{"compound": "SiGe", "space_group": "#156", "method": "PBE", "unit-cell parameter a [angstrom]": 3.966, "lattice parameter c [angstrom]": 9.686}
{"compound": "AlN (aluminium nitride)", "space_group": "#216", "experiment": "AlN (P63mc): volume = 10.43 Å³/atom (diffraction)", "method": "PET-OMat-S (machine-learned potential)", "V/N [A^3/atom]": 10.7}
{"compound": "InGaAlAs3", "space_group": "Pmm2", "system": "neutral Ga-on-In antisite (site 2 of 2), 24-atom cell", "method": "HSEsol", "calculated largest energy gap near the Fermi level [eV]": 1.364, "calculated highest occupied to lowest unoccupied eigenvalue gap [eV]": 1.364}
{"compound": "GaAl₃O₆", "space_group": "#8", "system": "neutral Vac_O (site 1 of 6), vs. pure elements, 30 atoms/cell", "method": "PBE", "ΔEf [eV]": 4.72}
{"compound": "RhSn", "space_group": "P213", "experiment": "volume = 16.92 Å³/atom (diffraction)", "method": "MACE-MPA-0 (machine-learned potential)", "V/N [A^3/atom]": 17.4}
{"compound": "tetragonal germanium(IV) oxide(101) surface", "system": "film 4.8 angstroms in thickness", "method": "LDA", "remark": "doubtful: it includes the strain energy of another functional's geometry", "surface energy γ [J/m^2]": 1.37}
{"compound": "Mg₄S₃Te", "space_group": "#6", "system": "Bi_Te (site 2 of 2), 1-in-4 replacement", "method": "PBE0", "remark": "doubtful", "calculated largest energy gap near the Fermi level [eV]": 1.203, "total magnetization of the cell [μB]": 0.000, "largest single-site spin moment (m_max) [μB]": 0.000}
{"compound": "SnC (tin monocarbide)", "space_group": "#186", "system": "N_C (site 2 of 3), 1-in-24 replacement", "method": "r2SCAN", "remark": "doubtful: the moment doesn't fit the electron count, so bands are partly filled on this k-mesh", "total magnetization of the cell [μB]": 0.556, "largest single-site spin moment (m_max) [μB]": 0.074}
{"compound": "HfSiO4", "space_group": "P-421m", "system": "(100) surface, 9.0 Å film", "method": "r2SCAN", "surface energy γ [J/m^2]": 0.63}
{"compound": "MgGeO3", "space_group": "R32", "experiment": "MgGeO3 (phase not stated): refractive index = 1.759 (at 589 nm, greatest principal value)", "method": "PBE", "direction-averaged optical dielectric constant": 3.867, "static refractive index n(0) averaged over directions": 1.966, "optical anisotropy Δn (ne − no)": 0.043}
{"compound": "As2SSe2", "space_group": "Cm", "method": "MACE-MPA-0+D3(BJ) (machine-learned potential)", "remark": "without LO-TO splitting", "highest optical phonon frequency at Γ [cm-1]": 312}
{"compound": "WSiC2", "space_group": "P3m1", "system": "(11-20) surface, 7.7 Å film", "method": "PBEsol", "E_vac − E_CBM [eV]": 4.76}
{"compound": "GeBiSbTe₄", "system": "B_Ge in a sheet, 1-in-4 replacement", "method": "LDA", "remark": "doubtful", "work function Φ [eV]": 4.66}
{"compound": "TaN (tantalum(III) nitride)", "space_group": "#194", "system": "(101̄0) surface, film 12.5 angstroms in thickness", "method": "PBEsol", "N(E) within ~0.2 eV of EF [states/eV per atom]": 0.291}
{"compound": "Co₂InSb(100) surface", "space_group": "#12", "system": "film 18.1 angstroms in thickness", "method": "PBE", "N(E) within ~0.2 eV of EF [states/eV per atom]": 0.882}
{"compound": "LuScPt₂Bi₂(112̄0) surface", "space_group": "#160", "system": "film 7.0 angstroms in thickness", "method": "r2SCAN", "remark": "doubtful: it includes the strain energy of another functional's geometry", "surface energy γ [J/m^2]": 1.15}
{"compound": "InSi₂TaO₈", "space_group": "#119", "system": "neutral Vac_Si (site 2 of 2), vs. pure elements, 36 atoms/cell", "method": "PBE", "ΔEf [eV]": 13.93}
{"compound": "GaVGe₂(112̄0) surface", "space_group": "#156", "system": "film 6.2 angstroms in thickness", "method": "PBE", "remark": "doubtful: the cell's symmetry or starting geometry may have kept it from a lower structure", "work function Φ [eV]": 4.22}
{"compound": "ZrSiC₂(010) surface", "space_group": "#26", "system": "film 6.2 angstroms in thickness", "method": "PBEsol", "ionization energy [eV]": 3.87}
{"compound": "BaCdPF(100) surface", "space_group": "#129", "system": "film 6.4 angstroms in thickness", "method": "HSE06@PBE", "calculated bandgap [eV]": 1.40}
{"compound": "YSbI6", "space_group": "R3", "system": "sheet, 1 layer", "method": "r2SCAN+D3(BJ)", "energy of cleavage [J/m^2]": 0.17}
{"compound": "TiPtSi2", "space_group": "Pmn21", "system": "(100) surface, 6.1 Å film", "method": "PBE", "N(E) within ~0.2 eV of EF [states/eV per atom]": 0.627}
{"compound": "GeSi₅C₅Sn", "space_group": "#146", "system": "P_Si (site 2 of 3), 1-in-10 replacement", "method": "PBE", "calculated largest energy gap near the Fermi level [eV]": 0.904, "calculated highest occupied to lowest unoccupied eigenvalue gap [eV]": 0.000}
{"compound": "ZrGeSi₄N₈", "space_group": "#6", "method": "GFN1-xTB (tight binding)", "K0 [GPa]": 126}